Calculated properties

r2SCAN+U predicts that CuCmO2 in R-3m, No. 166 (temperature: 300, grain: 50) (remark: without scattering by spins) has a lattice thermal conductivity along the most conductive direction at 300 K (BTE, r2SCAN+U) of 4.79 W/mK, an orientation-averaged κph at 300 K with all elements monoisotopic (Boltzmann transport, r2SCAN with a Hubbard U correction) of 4.69 W/mK, a lattice thermal conductivity along the a axis at 300 K from the Boltzmann transport equation with r2SCAN+U of 4.61 W/mK, a r2SCAN+U phonon thermal conductivity in the b direction at 300 K from the Boltzmann transport equation of 4.61 W/mK and a κL along c at 300 K (r2SCAN+U, phonon BTE) of 4.79 W/mK.
r2SCAN+U gives SrWO4 in Ia-3d (temperature: 300) a lattice thermal conductivity along the most conductive direction at 300 K (BTE, r2SCAN+U) of 0.91 W/mK, an orientation-averaged κph at 300 K with all elements monoisotopic (Boltzmann transport, r2SCAN with a Hubbard U correction) of 0.97 W/mK, a Γ_4ph/Γ_total of heat-carrying phonons at 300 K (r2SCAN+U, BTE) of 12.7 %, a thermal-conductivity-weighted median phonon mean free path Λ50 at 300 K (Boltzmann transport, r2SCAN with Hubbard U) of 9.0 nm, a lattice thermal conductivity along the a axis at 300 K from the Boltzmann transport equation with r2SCAN+U of 0.91 W/mK and a r2SCAN+U phonon thermal conductivity in the b direction at 300 K from the Boltzmann transport equation of 0.91 W/mK. Measurements on SrWO4 (I41/a) find a thermal conductivity of 3.133 W/(m K) (in the basal plane, 303.15 K, laser flash diffusivity with DSC specific heat).
r2SCAN+U gives CuBe2AlO4 in P-3m1 (temperature: 300) a lattice thermal conductivity along the most conductive direction at 300 K (BTE, r2SCAN+U) of 102.87 W/mK, an orientation-averaged κph at 300 K with all elements monoisotopic (Boltzmann transport, r2SCAN with a Hubbard U correction) of 88.98 W/mK, a Γ_4ph/Γ_total of heat-carrying phonons at 300 K (r2SCAN+U, BTE) of 5.5 %, a thermal-conductivity-weighted median phonon mean free path Λ50 at 300 K (Boltzmann transport, r2SCAN with Hubbard U) of 54.2 nm, a lattice thermal conductivity along the a axis at 300 K from the Boltzmann transport equation with r2SCAN+U of 102.87 W/mK and a r2SCAN+U phonon thermal conductivity in the b direction at 300 K from the Boltzmann transport equation of 102.87 W/mK.
r2SCAN+U gives MoF3 in P6322 (temperature: 300) (remark: without scattering by spins) a lattice thermal conductivity along the most conductive direction at 300 K (BTE, r2SCAN+U) of 11.83 W/mK, an orientation-averaged κph at 300 K with all elements monoisotopic (Boltzmann transport, r2SCAN with a Hubbard U correction) of 7.85 W/mK, a lattice thermal conductivity along the a axis at 300 K from the Boltzmann transport equation with r2SCAN+U of 5.72 W/mK, a r2SCAN+U phonon thermal conductivity in the b direction at 300 K from the Boltzmann transport equation of 5.72 W/mK and a κL along c at 300 K (r2SCAN+U, phonon BTE) of 11.83 W/mK.
r2SCAN+U gives LiTlFe4O8 in F-43m, No. 216 (temperature: 300, grain: 50) (remark: without scattering by spins) a lattice thermal conductivity along the most conductive direction at 300 K (BTE, r2SCAN+U) of 6.82 W/mK, an orientation-averaged κph at 300 K with all elements monoisotopic (Boltzmann transport, r2SCAN with a Hubbard U correction) of 6.85 W/mK, a lattice thermal conductivity along the a axis at 300 K from the Boltzmann transport equation with r2SCAN+U of 6.82 W/mK, a r2SCAN+U phonon thermal conductivity in the b direction at 300 K from the Boltzmann transport equation of 6.82 W/mK and a κL along c at 300 K (r2SCAN+U, phonon BTE) of 6.82 W/mK.
r2SCAN+U gives MgMn(CO3)2 in R-3, No. 148 (temperature: 300) (remark: without scattering by spins) a lattice thermal conductivity along the most conductive direction at 300 K (BTE, r2SCAN+U) of 9.00 W/mK, an orientation-averaged κph at 300 K with all elements monoisotopic (Boltzmann transport, r2SCAN with a Hubbard U correction) of 8.58 W/mK, a lattice thermal conductivity along the a axis at 300 K from the Boltzmann transport equation with r2SCAN+U of 9.00 W/mK, a r2SCAN+U phonon thermal conductivity in the b direction at 300 K from the Boltzmann transport equation of 9.00 W/mK and a κL along c at 300 K (r2SCAN+U, phonon BTE) of 7.59 W/mK.
r2SCAN+U gives Lu2CrSbO7 in C2/c, No. 15 (temperature: 300) (remark: without scattering by spins) a lattice thermal conductivity along the most conductive direction at 300 K (BTE, r2SCAN+U) of 2.65 W/mK, an orientation-averaged κph at 300 K with all elements monoisotopic (Boltzmann transport, r2SCAN with a Hubbard U correction) of 2.42 W/mK, a lattice thermal conductivity along the a axis at 300 K from the Boltzmann transport equation with r2SCAN+U of 2.30 W/mK, a r2SCAN+U phonon thermal conductivity in the b direction at 300 K from the Boltzmann transport equation of 2.32 W/mK and a κL along c at 300 K (r2SCAN+U, phonon BTE) of 2.62 W/mK.
r2SCAN+U gives Sr2W2O7 in C2/c, No. 15 (temperature: 300) (remark: without scattering by spins) a lattice thermal conductivity along the most conductive direction at 300 K (BTE, r2SCAN+U) of 2.05 W/mK, an orientation-averaged κph at 300 K with all elements monoisotopic (Boltzmann transport, r2SCAN with a Hubbard U correction) of 1.81 W/mK, a lattice thermal conductivity along the a axis at 300 K from the Boltzmann transport equation with r2SCAN+U of 1.87 W/mK, a r2SCAN+U phonon thermal conductivity in the b direction at 300 K from the Boltzmann transport equation of 1.51 W/mK and a κL along c at 300 K (r2SCAN+U, phonon BTE) of 2.01 W/mK.
r2SCAN+U gives Ag3Cu8AuO6 in C2/m, No. 12 (temperature: 300) a lattice thermal conductivity along the most conductive direction at 300 K (BTE, r2SCAN+U) of 1.86 W/mK, an orientation-averaged κph at 300 K with all elements monoisotopic (Boltzmann transport, r2SCAN with a Hubbard U correction) of 1.58 W/mK, a Γ_4ph/Γ_total of heat-carrying phonons at 300 K (r2SCAN+U, BTE) of 22.2 %, a thermal-conductivity-weighted median phonon mean free path Λ50 at 300 K (Boltzmann transport, r2SCAN with Hubbard U) of 3.7 nm, a lattice thermal conductivity along the a axis at 300 K from the Boltzmann transport equation with r2SCAN+U of 1.80 W/mK and a r2SCAN+U phonon thermal conductivity in the b direction at 300 K from the Boltzmann transport equation of 1.55 W/mK.
r2SCAN+U predicts that Na3Ga2V3O12 in C2/c, No. 15 (temperature: 300) has a lattice thermal conductivity along the most conductive direction at 300 K (BTE, r2SCAN+U) of 1.84 W/mK, an orientation-averaged κph at 300 K with all elements monoisotopic (Boltzmann transport, r2SCAN with a Hubbard U correction) of 1.50 W/mK, a Γ_4ph/Γ_total of heat-carrying phonons at 300 K (r2SCAN+U, BTE) of 17.7 %, a thermal-conductivity-weighted median phonon mean free path Λ50 at 300 K (Boltzmann transport, r2SCAN with Hubbard U) of 2.8 nm, a lattice thermal conductivity along the a axis at 300 K from the Boltzmann transport equation with r2SCAN+U of 1.28 W/mK and a r2SCAN+U phonon thermal conductivity in the b direction at 300 K from the Boltzmann transport equation of 1.37 W/mK.
r2SCAN+U gives CdNiPtO4 in P4122, No. 91 (temperature: 300, grain: 50) (remark: without scattering by spins) a lattice thermal conductivity along the most conductive direction at 300 K (BTE, r2SCAN+U) of 15.54 W/mK, an orientation-averaged κph at 300 K with all elements monoisotopic (Boltzmann transport, r2SCAN with a Hubbard U correction) of 14.14 W/mK, a lattice thermal conductivity along the a axis at 300 K from the Boltzmann transport equation with r2SCAN+U of 13.11 W/mK, a r2SCAN+U phonon thermal conductivity in the b direction at 300 K from the Boltzmann transport equation of 13.11 W/mK and a κL along c at 300 K (r2SCAN+U, phonon BTE) of 15.54 W/mK.
r2SCAN+U gives ZnFeO2 in P42/mmc (temperature: 300) (remark: without scattering by spins) a lattice thermal conductivity along the most conductive direction at 300 K (BTE, r2SCAN+U) of 26.92 W/mK, an orientation-averaged κph at 300 K with all elements monoisotopic (Boltzmann transport, r2SCAN with a Hubbard U correction) of 23.05 W/mK, a lattice thermal conductivity along the a axis at 300 K from the Boltzmann transport equation with r2SCAN+U of 26.92 W/mK, a r2SCAN+U phonon thermal conductivity in the b direction at 300 K from the Boltzmann transport equation of 26.92 W/mK and a κL along c at 300 K (r2SCAN+U, phonon BTE) of 13.04 W/mK.
r2SCAN+U predicts that MgNiO2 in P4/mmm (temperature: 300, grain: 20) (remark: without scattering by spins) has a lattice thermal conductivity along the most conductive direction at 300 K (BTE, r2SCAN+U) of 46.79 W/mK, an orientation-averaged κph at 300 K with all elements monoisotopic (Boltzmann transport, r2SCAN with a Hubbard U correction) of 48.06 W/mK, a lattice thermal conductivity along the a axis at 300 K from the Boltzmann transport equation with r2SCAN+U of 46.79 W/mK, a r2SCAN+U phonon thermal conductivity in the b direction at 300 K from the Boltzmann transport equation of 46.79 W/mK and a κL along c at 300 K (r2SCAN+U, phonon BTE) of 42.73 W/mK.
r2SCAN+U predicts that YMoO3 in Pnma, No. 62 (temperature: 300) (remark: without scattering by spins) has a lattice thermal conductivity along the most conductive direction at 300 K (BTE, r2SCAN+U) of 2.34 W/mK, an orientation-averaged κph at 300 K with all elements monoisotopic (Boltzmann transport, r2SCAN with a Hubbard U correction) of 2.08 W/mK, a lattice thermal conductivity along the a axis at 300 K from the Boltzmann transport equation with r2SCAN+U of 1.73 W/mK, a r2SCAN+U phonon thermal conductivity in the b direction at 300 K from the Boltzmann transport equation of 2.34 W/mK and a κL along c at 300 K (r2SCAN+U, phonon BTE) of 2.13 W/mK.
r2SCAN+U gives RbCuO in I4/mmm (temperature: 300) a lattice thermal conductivity along the most conductive direction at 300 K (BTE, r2SCAN+U) of 2.06 W/mK, an orientation-averaged κph at 300 K with all elements monoisotopic (Boltzmann transport, r2SCAN with a Hubbard U correction) of 1.99 W/mK, a Γ_4ph/Γ_total of heat-carrying phonons at 300 K (r2SCAN+U, BTE) of 10.0 %, a thermal-conductivity-weighted median phonon mean free path Λ50 at 300 K (Boltzmann transport, r2SCAN with Hubbard U) of 16.8 nm, a lattice thermal conductivity along the a axis at 300 K from the Boltzmann transport equation with r2SCAN+U of 1.94 W/mK and a r2SCAN+U phonon thermal conductivity in the b direction at 300 K from the Boltzmann transport equation of 1.94 W/mK.
r2SCAN+U predicts that Cs7TlNi8Cr12O48 in R3, No. 146 (temperature: 300) (remark: without scattering by spins) has a lattice thermal conductivity along the most conductive direction at 300 K (BTE, r2SCAN+U) of 0.96 W/mK, an orientation-averaged κph at 300 K with all elements monoisotopic (Boltzmann transport, r2SCAN with a Hubbard U correction) of 0.91 W/mK, a lattice thermal conductivity along the a axis at 300 K from the Boltzmann transport equation with r2SCAN+U of 0.89 W/mK, a r2SCAN+U phonon thermal conductivity in the b direction at 300 K from the Boltzmann transport equation of 0.89 W/mK and a κL along c at 300 K (r2SCAN+U, phonon BTE) of 0.96 W/mK.
r2SCAN+U predicts that CuBO2 in I-4m2, No. 119 (temperature: 300, grain: 20) has a lattice thermal conductivity along the most conductive direction at 300 K (BTE, r2SCAN+U) of 113.10 W/mK, an orientation-averaged κph at 300 K with all elements monoisotopic (Boltzmann transport, r2SCAN with a Hubbard U correction) of 97.20 W/mK, a Γ_4ph/Γ_total of heat-carrying phonons at 300 K (r2SCAN+U, BTE) of 13.4 %, a thermal-conductivity-weighted median phonon mean free path Λ50 at 300 K (Boltzmann transport, r2SCAN with Hubbard U) of 63.8 nm, a lattice thermal conductivity along the a axis at 300 K from the Boltzmann transport equation with r2SCAN+U of 113.10 W/mK and a r2SCAN+U phonon thermal conductivity in the b direction at 300 K from the Boltzmann transport equation of 113.10 W/mK.
r2SCAN+U predicts that CuPdO2 in P42/mmc, No. 131 (temperature: 300) (remark: without scattering by spins) has a lattice thermal conductivity along the most conductive direction at 300 K (BTE, r2SCAN+U) of 53.44 W/mK, an orientation-averaged κph at 300 K with all elements monoisotopic (Boltzmann transport, r2SCAN with a Hubbard U correction) of 55.51 W/mK, a lattice thermal conductivity along the a axis at 300 K from the Boltzmann transport equation with r2SCAN+U of 51.99 W/mK, a r2SCAN+U phonon thermal conductivity in the b direction at 300 K from the Boltzmann transport equation of 51.99 W/mK and a κL along c at 300 K (r2SCAN+U, phonon BTE) of 53.44 W/mK.
r2SCAN+U predicts that gamma-WO3 (temperature: 300) has a lattice thermal conductivity along the most conductive direction at 300 K (BTE, r2SCAN+U) of 9.78 W/mK, an orientation-averaged κph at 300 K with all elements monoisotopic (Boltzmann transport, r2SCAN with a Hubbard U correction) of 6.98 W/mK, a Γ_4ph/Γ_total of heat-carrying phonons at 300 K (r2SCAN+U, BTE) of 7.8 %, a thermal-conductivity-weighted median phonon mean free path Λ50 at 300 K (Boltzmann transport, r2SCAN with Hubbard U) of 14.2 nm, a lattice thermal conductivity along the a axis at 300 K from the Boltzmann transport equation with r2SCAN+U of 9.78 W/mK and a r2SCAN+U phonon thermal conductivity in the b direction at 300 K from the Boltzmann transport equation of 5.68 W/mK.
r2SCAN+U predicts that BaCu14O8 in P3121, No. 152 (temperature: 300) has a lattice thermal conductivity along the most conductive direction at 300 K (BTE, r2SCAN+U) of 0.80 W/mK, an orientation-averaged κph at 300 K with all elements monoisotopic (Boltzmann transport, r2SCAN with a Hubbard U correction) of 0.64 W/mK, a Γ_4ph/Γ_total of heat-carrying phonons at 300 K (r2SCAN+U, BTE) of 19.3 %, a thermal-conductivity-weighted median phonon mean free path Λ50 at 300 K (Boltzmann transport, r2SCAN with Hubbard U) of 2.6 nm, a lattice thermal conductivity along the a axis at 300 K from the Boltzmann transport equation with r2SCAN+U of 0.56 W/mK and a r2SCAN+U phonon thermal conductivity in the b direction at 300 K from the Boltzmann transport equation of 0.56 W/mK.
r2SCAN+U predicts that MgFe2F6 in Pnnm, No. 58 (temperature: 300) (remark: without scattering by spins) has a lattice thermal conductivity along the most conductive direction at 300 K (BTE, r2SCAN+U) of 7.03 W/mK, an orientation-averaged κph at 300 K with all elements monoisotopic (Boltzmann transport, r2SCAN with a Hubbard U correction) of 3.74 W/mK, a lattice thermal conductivity along the a axis at 300 K from the Boltzmann transport equation with r2SCAN+U of 1.41 W/mK, a r2SCAN+U phonon thermal conductivity in the b direction at 300 K from the Boltzmann transport equation of 2.72 W/mK and a κL along c at 300 K (r2SCAN+U, phonon BTE) of 7.03 W/mK.
r2SCAN+U gives Rb6MnInO6 in P21 (temperature: 300) (remark: without scattering by spins) a lattice thermal conductivity along the most conductive direction at 300 K (BTE, r2SCAN+U) of 0.84 W/mK, an orientation-averaged κph at 300 K with all elements monoisotopic (Boltzmann transport, r2SCAN with a Hubbard U correction) of 0.66 W/mK, a lattice thermal conductivity along the a axis at 300 K from the Boltzmann transport equation with r2SCAN+U of 0.77 W/mK, a r2SCAN+U phonon thermal conductivity in the b direction at 300 K from the Boltzmann transport equation of 0.55 W/mK and a κL along c at 300 K (r2SCAN+U, phonon BTE) of 0.63 W/mK.
r2SCAN+U+rVV10 predicts that BeCo2O4 in Fd-3m, No. 227 (temperature: 300) has a lattice thermal conductivity along the most conductive direction at 300 K (BTE, r2SCAN+U) of 88.83 W/mK, an orientation-averaged κph at 300 K with all elements monoisotopic (Boltzmann transport, r2SCAN with a Hubbard U correction) of 89.02 W/mK, a Γ_4ph/Γ_total of heat-carrying phonons at 300 K (r2SCAN+U, BTE) of 2.0 %, a thermal-conductivity-weighted median phonon mean free path Λ50 at 300 K (Boltzmann transport, r2SCAN with Hubbard U) of 130.1 nm, a lattice thermal conductivity along the a axis at 300 K from the Boltzmann transport equation with r2SCAN+U of 88.83 W/mK and a r2SCAN+U phonon thermal conductivity in the b direction at 300 K from the Boltzmann transport equation of 88.83 W/mK.
r2SCAN+U gives 2H-CuAlO2 in P63/mmc, No. 194 (temperature: 300, grain: 20) a lattice thermal conductivity along the most conductive direction at 300 K (BTE, r2SCAN+U) of 79.43 W/mK, an orientation-averaged κph at 300 K with all elements monoisotopic (Boltzmann transport, r2SCAN with a Hubbard U correction) of 64.21 W/mK, a Γ_4ph/Γ_total of heat-carrying phonons at 300 K (r2SCAN+U, BTE) of 7.5 %, a thermal-conductivity-weighted median phonon mean free path Λ50 at 300 K (Boltzmann transport, r2SCAN with Hubbard U) of 71.3 nm, a lattice thermal conductivity along the a axis at 300 K from the Boltzmann transport equation with r2SCAN+U of 54.93 W/mK and a r2SCAN+U phonon thermal conductivity in the b direction at 300 K from the Boltzmann transport equation of 54.93 W/mK. As measured, CuAlO2 (delafossite, R-3m) has a thermal conductivity of 3.5 W/(m K) (298 K).
r2SCAN+U gives alpha-VO(SO4) in P4/n, No. 85 (temperature: 300) (remark: without scattering by spins) a lattice thermal conductivity along the most conductive direction at 300 K (BTE, r2SCAN+U) of 10.30 W/mK, an orientation-averaged κph at 300 K with all elements monoisotopic (Boltzmann transport, r2SCAN with a Hubbard U correction) of 8.23 W/mK, a lattice thermal conductivity along the a axis at 300 K from the Boltzmann transport equation with r2SCAN+U of 10.30 W/mK, a r2SCAN+U phonon thermal conductivity in the b direction at 300 K from the Boltzmann transport equation of 10.30 W/mK and a κL along c at 300 K (r2SCAN+U, phonon BTE) of 3.99 W/mK.
r2SCAN+U gives CoCr(BO3)2 in R-3, No. 148 (temperature: 300) (remark: without scattering by spins) a lattice thermal conductivity along the most conductive direction at 300 K (BTE, r2SCAN+U) of 49.79 W/mK, an orientation-averaged κph at 300 K with all elements monoisotopic (Boltzmann transport, r2SCAN with a Hubbard U correction) of 48.09 W/mK, a lattice thermal conductivity along the a axis at 300 K from the Boltzmann transport equation with r2SCAN+U of 49.79 W/mK, a r2SCAN+U phonon thermal conductivity in the b direction at 300 K from the Boltzmann transport equation of 49.79 W/mK and a κL along c at 300 K (r2SCAN+U, phonon BTE) of 42.70 W/mK.
r2SCAN+U predicts that NiPtO3 in R3c (temperature: 300) (remark: without scattering by spins) has a lattice thermal conductivity along the most conductive direction at 300 K (BTE, r2SCAN+U) of 47.94 W/mK, an orientation-averaged κph at 300 K with all elements monoisotopic (Boltzmann transport, r2SCAN with a Hubbard U correction) of 44.08 W/mK, a lattice thermal conductivity along the a axis at 300 K from the Boltzmann transport equation with r2SCAN+U of 41.21 W/mK, a r2SCAN+U phonon thermal conductivity in the b direction at 300 K from the Boltzmann transport equation of 41.21 W/mK and a κL along c at 300 K (r2SCAN+U, phonon BTE) of 47.94 W/mK.
r2SCAN+U gives Tl2Ni2O7 in Fd-3m, No. 227 (temperature: 300) a lattice thermal conductivity along the most conductive direction at 300 K (BTE, r2SCAN+U) of 5.70 W/mK, an orientation-averaged κph at 300 K with all elements monoisotopic (Boltzmann transport, r2SCAN with a Hubbard U correction) of 5.74 W/mK, a Γ_4ph/Γ_total of heat-carrying phonons at 300 K (r2SCAN+U, BTE) of 13.6 %, a thermal-conductivity-weighted median phonon mean free path Λ50 at 300 K (Boltzmann transport, r2SCAN with Hubbard U) of 38.2 nm, a lattice thermal conductivity along the a axis at 300 K from the Boltzmann transport equation with r2SCAN+U of 5.70 W/mK and a r2SCAN+U phonon thermal conductivity in the b direction at 300 K from the Boltzmann transport equation of 5.70 W/mK.
r2SCAN+U predicts that CuBe2CoO4 in R-3m, No. 166 (temperature: 300) has a lattice thermal conductivity along the most conductive direction at 300 K (BTE, r2SCAN+U) of 152.28 W/mK, an orientation-averaged κph at 300 K with all elements monoisotopic (Boltzmann transport, r2SCAN with a Hubbard U correction) of 126.80 W/mK, a Γ_4ph/Γ_total of heat-carrying phonons at 300 K (r2SCAN+U, BTE) of 6.3 %, a thermal-conductivity-weighted median phonon mean free path Λ50 at 300 K (Boltzmann transport, r2SCAN with Hubbard U) of 87.7 nm, a lattice thermal conductivity along the a axis at 300 K from the Boltzmann transport equation with r2SCAN+U of 152.28 W/mK and a r2SCAN+U phonon thermal conductivity in the b direction at 300 K from the Boltzmann transport equation of 152.28 W/mK.
r2SCAN+U predicts that Ni2Ge3O8 in R-3m (temperature: 300) (remark: without scattering by spins) has a lattice thermal conductivity along the most conductive direction at 300 K (BTE, r2SCAN+U) of 17.86 W/mK, an orientation-averaged κph at 300 K with all elements monoisotopic (Boltzmann transport, r2SCAN with a Hubbard U correction) of 14.94 W/mK, a lattice thermal conductivity along the a axis at 300 K from the Boltzmann transport equation with r2SCAN+U of 17.86 W/mK, a r2SCAN+U phonon thermal conductivity in the b direction at 300 K from the Boltzmann transport equation of 17.86 W/mK and a κL along c at 300 K (r2SCAN+U, phonon BTE) of 7.97 W/mK.
r2SCAN+U gives LuVWO6 in Pna21 (temperature: 300) (remark: without scattering by spins) a lattice thermal conductivity along the most conductive direction at 300 K (BTE, r2SCAN+U) of 7.65 W/mK, an orientation-averaged κph at 300 K with all elements monoisotopic (Boltzmann transport, r2SCAN with a Hubbard U correction) of 6.57 W/mK, a lattice thermal conductivity along the a axis at 300 K from the Boltzmann transport equation with r2SCAN+U of 5.26 W/mK, a r2SCAN+U phonon thermal conductivity in the b direction at 300 K from the Boltzmann transport equation of 6.63 W/mK and a κL along c at 300 K (r2SCAN+U, phonon BTE) of 7.65 W/mK.
r2SCAN+U gives Mn4B6O13 in I-43m (temperature: 300, grain: 20) (remark: without scattering by spins) a lattice thermal conductivity along the most conductive direction at 300 K (BTE, r2SCAN+U) of 16.71 W/mK, an orientation-averaged κph at 300 K with all elements monoisotopic (Boltzmann transport, r2SCAN with a Hubbard U correction) of 17.80 W/mK, a lattice thermal conductivity along the a axis at 300 K from the Boltzmann transport equation with r2SCAN+U of 16.71 W/mK, a r2SCAN+U phonon thermal conductivity in the b direction at 300 K from the Boltzmann transport equation of 16.71 W/mK and a κL along c at 300 K (r2SCAN+U, phonon BTE) of 16.71 W/mK.